Computed values

- K₂MnSe₂ (space group Ibam): GGA-PBEsol (remark: not the ground state) a-axis length 7.001 Å, b lattice parameter 13.11 Å, lattice parameter c 6.426 Å [measured: a = 7.166, b = 13.193, c = 6.44 Å (diffraction, on the paper's own axes)]